DFT results

Ce1 Co1 Ge3 (I4mm) was studied in DFT-HSE06, where its average volume per atom equals 17 Å³ per atom. Measurements on it find a volume of 18.34 Å³/atom (diffraction).